Calculated properties

monoclinic Mo2S3Se (space group P21/m), +2.4% equibiaxial strain in (001) by HSE06@PBE -> calculated band gap 0.98 eV [experimental value: Mo2S3Se (alloy, P63/mmc): optical gap 1.79 eV (1 layer, photoluminescence)]
orthorhombic SiO2 (space group Ima2) by HSE06@PBE -> calculated smallest direct gap 7.665 eV [experimental value: SiO2 (P42/mnm): optical gap 8.75 eV (single crystal, 290 K, optical absorption threshold)]
trigonal TaPF (space group P3m1) by PBE+D3(BJ) -> formation energy -0.98 eV/atom
Ti2CuAl3 (space group Cm) by r2SCAN meta-GGA -> shortest distance from Ti to its first shell of neighbours 2.691 Å, longest distance from Ti to its first shell of neighbours 2.965 Å
HfTi2W3N6 (space group P3m1), -2% biaxial strain in the (0001) plane by DFT (PBEsol) -> volume 9.7 Å³/atom
cubic BaSrZrSnO6 (space group F-43m) by DFT (PBEsol) -> volume 14.1 Å³/atom
orthorhombic zirconium molybdenum nitride (ZrMo3N4) (space group Cmmm) by PET-OMat-S (machine-learned potential) -> volume 10.6 Å³/atom
monoclinic sodium lithium molybdenum oxide (NaLiMo2O4) (space group C2/m), -1.6% equibiaxial strain in (100) by DFT (PBE) (remark: doubtful) -> density of states within about 0.2 eV of the Fermi level 0.107 states/eV per atom